{"compound": "chalcopyrite lithium gallium telluride", "system": "after r2SCAN+rVV10 structural relaxation", "method": "HISS", "calculated least direct gap [eV]": 2.98, "lab value": "band gap 2.31 eV (chalcopyrite)"}
{"compound": "CdCl2-type NiI2", "space_group": "R-3m", "method": "optB88-vdW", "calculated least direct gap [eV]": 0.57, "lab value": "NiI2 (P-3m1): band gap 2.3 eV (film, 1 layer, scanning tunnelling spectroscopy)"}
{"compound": "CrVO4-type indium vanadate", "method": "HSEsol", "calculated least direct gap [eV]": 4.88}
{"compound": "BaAl₄Se₇", "space_group": "Pc", "system": "after r2SCAN+rVV10 structural relaxation", "method": "G0W0 from HSE06", "calculated least direct gap [eV]": 4.30}
{"compound": "Mn7SiO12", "space_group": "I41/acd", "method": "r2SCAN", "calculated least direct gap [eV]": 0.39}
{"compound": "Ba₃ThSe₇", "space_group": "Imm2", "system": "after r2SCAN+rVV10 structural relaxation", "method": "HSE06 with spin-orbit coupling", "calculated least direct gap [eV]": 1.73}
{"compound": "orthorhombic PdSe2", "space_group": "Pbca", "system": "on the r2SCAN structure", "method": "DD-r2SCANH with spin-orbit coupling", "calculated least direct gap [eV]": 1.34}
{"compound": "GaN (gallium nitride)", "system": "single point on the r2SCAN geometry", "method": "evGW0", "calculated least direct gap [eV]": 3.64, "lab value": "band gap 3.5 eV (wurtzite, 300 K)"}
{"compound": "Hg₇InS₆Cl₅", "space_group": "P-1", "system": "after r2SCAN+rVV10 structural relaxation", "method": "DD-RSH-CAM with spin-orbit coupling", "calculated least direct gap [eV]": 3.12}
{"compound": "HgCl", "space_group": "I4/mmm", "method": "r2SCAN0", "calculated least direct gap [eV]": 5.09}
{"compound": "rock-salt RbH", "space_group": "Fm-3m", "method": "r2SCAN", "calculated least direct gap [eV]": 3.35, "lab value": "optical gap 4.91 eV (at an unstated temperature, by optical transmission)"}
{"compound": "Cd4As2Br3", "space_group": "Pa-3", "method": "optB88-vdW", "calculated least direct gap [eV]": 0.91}